First-principles data

ordered Sc₀.₅Al₀.₅N (space group P4̄m2, #115) was studied in GW (G₀W₀@PBE), where its theoretical bandgap energy equals 3.1 eV.
MnBiS₂Cl (space group C2/m, #12) (+3% (001) biaxial strain) was studied in BLYP+U, where its magnetic moment equals 1.0 μB/atom.
Ni₃PtSi₄ (space group Pm, #6) (strained +4.5% in shear between [100] and [010]) was studied in PET-MAD-S 1.6 (machine-learned potential), where its E(ε) − E(0) equals 8.357 meV/atom and its shear stress σs equals 4.669 GPa.
Within GW (G₀W₀@LDA), molybdenum sulfide selenide (space group P3̄m1, #164) (+1.2% (0001) biaxial strain) (remark: doubtful: the step to a band edge, which was taken from another method's bands, may not hold here) is found to have a theoretical bandgap energy of 1.1 eV. Experimentally, MoSeS (P3m1) has a band gap of 1.96 eV (film, 1 layer, 13 K, scanning tunnelling spectroscopy).
Ga₆AlP₃As₄ (space group R3m, #160) (under uniaxial strain of -3% in the [112̄0] direction) was studied in DFT (PBEsol), where its average lateral strain equals 0.692 %.
Pd2Si (space group P63/mmc) was studied in revPBE, where its electronic density of states near the Fermi level (within about 0.2 eV) equals 0.451 states/eV per atom.
Within DFT (PBEsol), CsPbBr2Cl (space group P4/mmm) (-0.8% biaxial strain in the (100) plane) is found to have a theoretical bandgap energy of 1.4 eV. In experiments on unstrained CsPbBr2Cl (alloy, Pnma), the band gap is 2.59 eV.
Within DFT (PBE), Zr₂CSi (space group R3̄m, #166) (P = 2 GPa) is found to have a c-axis lattice parameter of 19.98 Å, a density ρ of 5.799 g/cc and a ⟨dNN⟩ of 2.433 Å.
Within r2SCAN+D3(BJ), beta-GaS (space group P63/mmc) (+2% biaxial strain in the (0001) plane, other dimensions held) is found to have a theoretical bandgap energy of 1.6 eV. As measured, unstrained GaS (P63/mmc) has a band gap of 2.5 eV.
Within optB86b-vdW, a sheet of ordered MoSe₀.₅Te₁.₅ (+3% equibiaxial in-plane strain) (remark: doubtful) is found to have an electron work function of 4.7 eV.
Within DFT (PBE), Pb₃Ti₂SnO₉ (space group Pm, #6) is found to have an E_form of -2.0 eV/atom.
Within DFT (LDA), wurtzite GaN (space group P63mc) (+1.6% biaxial strain in the (11-20) plane) is found to have a theoretical minimum vertical band gap of 1.663 eV. Experiment gives unstrained GaN (P63mc) a band gap of 3.44 eV (direct).
Within DFT (r2SCAN), cubic barium stannate (+3% (111) biaxial strain) (remark: doubtful) is found to have an E(ε) − E(0) of 23.84 meV/atom.
TaAl3 (space group Pm-3m) (on the lattice of TaIr3) was studied in DFT (PBE), where its lowest optical phonon frequency at Γ (imaginary shown as negative) equals 210.5 cm-1.
Within DFT (PBE), ordered Mo₀.₅W₀.₅O₃ (space group P4/mmm, #123) (+1.5% (001) biaxial strain) is found to have a unit-cell parameter a of 5.493 Å, a c-axis lattice parameter of 3.818 Å, a density ρ of 5.417 g/cc, a ⟨dNN⟩ of 1.924 Å, a d_min(O–first shell) of 1.909 Å and a longest O bond length in the first coordination shell of 1.945 Å.
AgCu₂Sn (space group Pmm2, #25) was studied in MACE-MPA-0 (machine-learned potential), where its E_form equals 0.1 eV/atom.
Within DFT (PBEsol), NaScMn₂O₆ (space group I4̄2m, #121) (remark: not the ground state) is found to have a magnetic moment of 0.6 μB/atom.
Ge₂Bi₂Te₅ (space group Cm, #8) (+2% (100) biaxial strain) was studied in PBE0@PBE (remark: doubtful: the step to a band edge, which was taken from another method's bands, may not hold here), where its theoretical bandgap energy equals 1.2 eV.
Within HSE06@PBE, GeSi₂N₄ (space group Pm, #6) is found to have a theoretical bandgap energy of 5.1 eV.
Within PBE0@PBE, potassium hexabromoselenate (space group Fm3̄m, #225) (+0.5% (001) biaxial strain) is found to have a theoretical minimum vertical band gap of 3.692 eV.
Within LAK, GeTiCSn (space group Pmm2, #25) (remark: doubtful: it includes the strain energy of another functional's geometry) is found to have an E_form of 0.4 eV/atom.
Within vdW-DF2, fluorite-type cobalt disilicide (space group Fm3̄m, #225) (+1.6% biaxial (001) strain at constant perpendicular cell length) is found to have a lowest optical phonon frequency at Γ (imaginary shown as negative) of 253.3 cm-1.
Cs₃ZnBr₅ (space group I4/mcm, #140) (-3% (001) biaxial strain) was studied in DFT (PBEsol) (remark: doubtful), where its directionally averaged hole effective mass (harmonic mean) equals 1.589 m_0.
Within DFT (PBE), MnPtSb (space group F4̄3m, #216) is found to have a magnetic moment of 1.3 μB/atom. Experiment gives it a saturation moment per atom of 1.38 μB (C1b, 0 K, slowly cooled from 850 C, ordered).
La₄Mn₃FeSi₄ (space group Pmm2, #25) (+3% (001) biaxial strain) was studied in PET-OMat-S (machine-learned potential), where its volume equals 21 Å3/atom.
Within WC, NaLaZr₂O₆ (space group Pmma, #51) (Pmma-ordered, unlike-pair fraction 33%) (remark: doubtful: it includes the strain energy of another functional's geometry) is found to have a configurational energy (Imm2 ordering taken as zero) of -34.26 meV/atom.
Within HSE06@PBE, B₆N₅As (space group R32, #155) is found to have a theoretical minimum vertical band gap of 2.492 eV.
Within DFT (PBE), MnP-type nickel monosilicide (+2% biaxial (001) strain at constant perpendicular cell length) is found to have an electronic density of states near the Fermi level (within about 0.2 eV) of 0.286 states/eV per atom, an E(ε) − E(0) of 11.12 meV/atom and a mean in-plane stress (negative in compression) of 7.237 GPa.
ZrTi₃Nb₂N₆ (space group P4/mmm, #123) (under uniaxial strain of +1.5% in the [100] direction) was studied in DFT (r2SCAN), where its c-axis lattice parameter equals 13.03 Å, its density ρ equals 6.654 g/cc, its ⟨dNN⟩ equals 2.119 Å, its d_min(Nb–first shell) equals 2.127 Å, its longest Nb bond length in the first coordination shell equals 2.326 Å and its average lateral strain equals -0.401 %.
Heusler TaRu2Al (space group Fm-3m) was studied in MACE-MPA-0 (machine-learned potential), where its Hill shear modulus equals 145.2 GPa, its E_Hill equals 374.2 GPa, its elastic stiffness constant C11 equals 483.6 GPa, its elastic stiffness constant C12 equals 200.7 GPa, its elastic stiffness constant C44 equals 147.7 GPa and its Voigt-Reuss-Hill Poisson ratio ν_VRH equals 0.289.
Within MEAM (force field), CoCu (space group R-3m) is found to have an elastic stiffness constant C44 of 56.79 GPa, a Voigt-Reuss-Hill Poisson ratio ν_VRH of 0.347, a vL (polycrystal) of 5.719 km/s, a transverse acoustic velocity vT in polycrystalline form of 2.766 km/s and a Debye temperature from elastic constants of 408.8 K.
Within DFT (LDA), a sheet of GeSb₂S₂Te₂ (remark: doubtful) is found to have an electron affinity of 4.9 eV.